Simulation summary

Formula & Symmetry & Case & measured & Theory & Result \\
\hline
orthorhombic BaIrIn$_2$ & Cmcm, no. 63 & - & a = 4.433, b = 11.513, c = 8.06 Å (diffraction, on the paper's own axes) & r2SCAN & lattice parameter a 4.490 Å; b-axis length 11.64 Å; cell parameter along the c axis 8.054 Å; ρ$_{calc}$ 8.822 g/cm3; mean nearest-neighbour distance 2.884 Å; shortest In–neighbor distance in the first coordination shell 2.800 Å \\
monoclinic HgAsP & C2, no. 5 & - & - & PBEsol & lattice parameter a 6.994 Å; b-axis length 5.534 Å; cell parameter along the c axis 6.856 Å; ρ$_{calc}$ 7.920 g/cm3; mean nearest-neighbour distance 2.481 Å; interaxial angle β in the conventional cell 104.4 degrees \\
monoclinic C$_{20}$H$_8$S$_2$ & P2$_1$/c, no. 14 & under 2 GPa pressure & C20H8S2 (P21/c): a = 9.659, b = 4.373 Å (single crystal, 173 K, single-crystal X-ray diffraction, on the paper's own axes) & HSE06+D3 & lattice parameter a 9.404 Å; b-axis length 4.068 Å; cell parameter along the c axis 16.94 Å; ρ$_{calc}$ 1.780 g/cm3; mean nearest-neighbour distance 1.246 Å; shortest S–neighbor distance in the first coordination shell 1.753 Å \\
cubic Rb$_2$LiAlH$_6$ & Fm-3m, no. 225 & - & - & HSE06 & lattice parameter a 8.065 Å; ρ$_{calc}$ 2.670 g/cm3; mean nearest-neighbour distance 2.051 Å \\
monoclinic ordered Hf$_{0.5}$Ti$_{0.5}$Au & C2/m, no. 12 & uniaxial strain ε = +3.6% along [100] & - & r2SCAN & lattice parameter a 9.702 Å; b-axis length 6.156 Å; cell parameter along the c axis 6.900 Å; ρ$_{calc}$ 14.00 g/cm3; mean nearest-neighbour distance 2.847 Å; shortest Hf–neighbor distance in the first coordination shell 2.862 Å \\
tetragonal ordered Si$_{0.5}$Ge$_{0.5}$ & P-4m2, no. 115 & - & - & HSE06 & lattice parameter a 3.924 Å; cell parameter along the c axis 11.08 Å; ρ$_{calc}$ 3.921 g/cm3; mean nearest-neighbour distance 2.389 Å; shortest Ge–neighbor distance in the first coordination shell 2.401 Å; longest Ge–neighbour distance in the first coordination sphere 2.435 Å \\
rhombohedral InGaZnO$_4$ & R3m, no. 160 & (11-20) plane strained biaxially by -1.5% & InGaZnO4 (amorphous): density = 5.9 g/cm³ (film, X-ray reflectivity) & r2SCAN & lattice parameter a 3.296 Å; cell parameter along the c axis 25.42 Å; ρ$_{calc}$ 6.440 g/cm3; mean nearest-neighbour distance 1.970 Å; shortest In–neighbor distance in the first coordination shell 2.165 Å; longest In–neighbour distance in the first coordination sphere 2.199 Å \\
monoclinic Zr$_2$Sn$_3$Se$_{10}$ & C2/m, no. 12 & uniaxial strain ε = +1.6% along [010] & - & r2SCAN+D3(BJ) & lattice parameter a 13.96 Å; b-axis length 3.865 Å; cell parameter along the c axis 14.68 Å; ρ$_{calc}$ 5.574 g/cm3; mean nearest-neighbour distance 2.687 Å; shortest Zr–neighbor distance in the first coordination shell 2.640 Å \\
orthorhombic GeSiC$_3$ & Imm2, no. 44 & under 2.5 GPa pressure & - & r2SCAN & lattice parameter a 2.791 Å; b-axis length 16.10 Å; cell parameter along the c axis 4.380 Å; ρ$_{calc}$ 4.613 g/cm3; mean nearest-neighbour distance 1.731 Å; shortest Si–neighbor distance in the first coordination shell 1.836 Å \\
triclinic C$_{16}$H$_{20}$S$_2$ & P-1, no. 2 & - & - & r2SCAN+D3(BJ) & lattice parameter a 6.718 Å; b-axis length 7.366 Å; cell parameter along the c axis 7.732 Å; ρ$_{calc}$ 1.329 g/cm3; mean nearest-neighbour distance 1.156 Å \\
rhombohedral Mg$_3$Hg$_4$Se$_2$Te$_5$ & R3m, no. 160 & under 4 GPa pressure & - & HSE06 & lattice parameter a 4.410 Å; cell parameter along the c axis 74.78 Å; ρ$_{calc}$ 6.610 g/cm3; mean nearest-neighbour distance 2.667 Å; shortest Mg–neighbor distance in the first coordination shell 2.520 Å; longest Mg–neighbour distance in the first coordination sphere 2.732 Å \\
MnCo5Al6 & Cmmm & - & - & PBEsol & lattice parameter a 3.991 Å; b-axis length 12.00 Å; cell parameter along the c axis 5.721 Å; ρ$_{calc}$ 6.201 g/cm3; mean nearest-neighbour distance 2.442 Å \\
hexagonal MgPbSSe & P-6m2, no. 187 & - & - & PBEsol & lattice parameter a 3.919 Å; cell parameter along the c axis 13.83 Å; ρ$_{calc}$ 6.185 g/cm3; mean nearest-neighbour distance 2.798 Å; shortest Se–neighbor distance in the first coordination shell 2.722 Å; longest Se–neighbour distance in the first coordination sphere 3.043 Å \\
monoclinic ordered AgAl$_{0.75}$Ga$_{0.25}$Te$_2$ & Cm, no. 8 & uniaxial strain ε = -1.5% along [001] & - & r2SCAN & lattice parameter a 12.69 Å; b-axis length 8.869 Å; cell parameter along the c axis 8.772 Å; ρ$_{calc}$ 5.392 g/cm3; mean nearest-neighbour distance 2.612 Å; shortest Ag–neighbor distance in the first coordination shell 2.731 Å \\
orthorhombic CrAs$_2$ & Pnn2, no. 34 & - & - & r2SCAN & lattice parameter a 5.412 Å; b-axis length 6.354 Å; cell parameter along the c axis 3.095 Å; ρ$_{calc}$ 6.299 g/cm3; mean nearest-neighbour distance 2.457 Å; shortest As–neighbor distance in the first coordination shell 2.440 Å \\
triclinic ordered LuTa$_{0.5}$Nb$_{0.5}$O$_4$ & P-1, no. 2 & - & - & r2SCAN & lattice parameter a 5.065 Å; b-axis length 5.385 Å; cell parameter along the c axis 10.51 Å; ρ$_{calc}$ 8.756 g/cm3; mean nearest-neighbour distance 1.966 Å \\
monoclinic Co$_5$Ni$_2$ & C2/m, no. 12 & - & - & PBEsol & lattice parameter a 7.706 Å; b-axis length 3.484 Å; cell parameter along the c axis 5.466 Å; ρ$_{calc}$ 9.427 g/cm3; mean nearest-neighbour distance 2.432 Å; interaxial angle β in the conventional cell 98.41 degrees \\
hexagonal Mn$_3$Ge & P6$_3$/mmc, no. 194 & under 12 GPa pressure & Mn3Ge (hexagonal DO19, P63/mmc) at ambient pressure: a = 5.36, c = 4.32 Å & PBEsol & lattice parameter a 4.999 Å; cell parameter along the c axis 4.040 Å; ρ$_{calc}$ 9.018 g/cm3; mean nearest-neighbour distance 2.443 Å; shortest Ge–neighbor distance in the first coordination shell 2.500 Å; longest Ge–neighbour distance in the first coordination sphere 2.508 Å \\
tetragonal MgPb$_2$S$_2$Se & I4mm, no. 107 & - & - & r2SCAN & lattice parameter a 4.190 Å; cell parameter along the c axis 17.37 Å; ρ$_{calc}$ 6.335 g/cm3; mean nearest-neighbour distance 2.641 Å \\
PdAlSn & P4mm & at 4 GPa & - & r2SCAN & lattice parameter a 3.015 Å; cell parameter along the c axis 11.51 Å; ρ$_{calc}$ 8.002 g/cm3; mean nearest-neighbour distance 2.766 Å; Al-site bond distance averaged over the first neighbor shell 2.896 Å \\
orthorhombic Cu$_2$CdGeS$_4$ & Fmm2, no. 42 & - & Cu2CdGeS4 (orthorhombic, Pmn21): density = 4.6 g/cm³ (calculated from X-ray cell) & HSE06 & lattice parameter a 7.806 Å; b-axis length 7.807 Å; cell parameter along the c axis 10.55 Å; ρ$_{calc}$ 4.551 g/cm3; mean nearest-neighbour distance 2.298 Å \\
trigonal Nb$_3$Si$_5$C$_8$ & P3m1, no. 156 & uniaxial strain ε = -1.2% along [1-100] & - & r2SCAN & lattice parameter a 3.156 Å; cell parameter along the c axis 21.66 Å; ρ$_{calc}$ 4.548 g/cm3; mean nearest-neighbour distance 1.930 Å; shortest Si–neighbor distance in the first coordination shell 1.878 Å; longest Si–neighbour distance in the first coordination sphere 1.956 Å \\
hexagonal WNi$_7$ & P-6m2, no. 187 & uniaxial strain ε = +1.5% along [1-100] & - & r2SCAN & lattice parameter a 5.061 Å; cell parameter along the c axis 4.052 Å; ρ$_{calc}$ 11.10 g/cm3; mean nearest-neighbour distance 2.472 Å; shortest Ni–neighbor distance in the first coordination shell 2.447 Å; longest Ni–neighbour distance in the first coordination sphere 2.579 Å \\
rhombohedral MgIrZn$_2$O$_6$ & R3, no. 146 & under 10 GPa pressure & - & r2SCAN & lattice parameter a 5.100 Å; cell parameter along the c axis 13.25 Å; ρ$_{calc}$ 7.398 g/cm3; mean nearest-neighbour distance 1.933 Å; shortest Ir–neighbor distance in the first coordination shell 1.919 Å; longest Ir–neighbour distance in the first coordination sphere 1.930 Å \\
Hf2CrMn & Fm-3m & - & - & PBEsol & lattice parameter a 6.336 Å; ρ$_{calc}$ 12.12 g/cm3; mean nearest-neighbour distance 2.743 Å; shortest Cr–neighbor distance in the first coordination shell 2.743 Å; longest Cr–neighbour distance in the first coordination sphere 2.743 Å \\
BaSrLaTaO6 & Cm & +3% uniaxial strain along [001] & - & HSE06 & lattice parameter a 10.40 Å; b-axis length 5.960 Å; cell parameter along the c axis 6.259 Å; ρ$_{calc}$ 6.745 g/cm3; mean nearest-neighbour distance 2.163 Å; shortest La–neighbor distance in the first coordination shell 2.371 Å \\
tetragonal CoPtNi$_2$Si$_4$ & I4mm, no. 107 & (001) plane strained biaxially by +2.4% & - & r2SCAN & lattice parameter a 3.748 Å; cell parameter along the c axis 13.96 Å; ρ$_{calc}$ 8.193 g/cm3; mean nearest-neighbour distance 2.317 Å; shortest Ni–neighbor distance in the first coordination shell 2.308 Å; longest Ni–neighbour distance in the first coordination sphere 2.310 Å \\
B5N4As & Imm2 & - & - & r2SCAN & lattice parameter a 2.731 Å; b-axis length 13.83 Å; cell parameter along the c axis 3.846 Å; ρ$_{calc}$ 4.231 g/cm3; mean nearest-neighbour distance 1.620 Å \\
Ni5AgCu4Sn2 & Cm & - & - & r2SCAN & lattice parameter a 14.03 Å; b-axis length 4.302 Å; cell parameter along the c axis 5.584 Å; ρ$_{calc}$ 9.572 g/cm3; mean nearest-neighbour distance 2.526 Å; interaxial angle β in the conventional cell 113.2 degrees \\
Ga2TeSe & P63mc & - & - & HSE06+D3 & lattice parameter a 3.923 Å; cell parameter along the c axis 16.82 Å; ρ$_{calc}$ 5.128 g/cm3; mean nearest-neighbour distance 2.506 Å \\
orthorhombic ScSiGe & Cmcm, no. 63 & - & - & PBEsol & lattice parameter a 3.697 Å; b-axis length 10.12 Å; cell parameter along the c axis 5.502 Å; ρ$_{calc}$ 4.702 g/cm3; mean nearest-neighbour distance 2.709 Å \\
CaMnAs & P4/nmm & at 4.5 GPa & - & PBEsol & lattice parameter a 3.834 Å; cell parameter along the c axis 7.092 Å; ρ$_{calc}$ 5.414 g/cm3; mean nearest-neighbour distance 2.570 Å; average of the 8 shortest interatomic distances from the Ca site 2.964 Å \\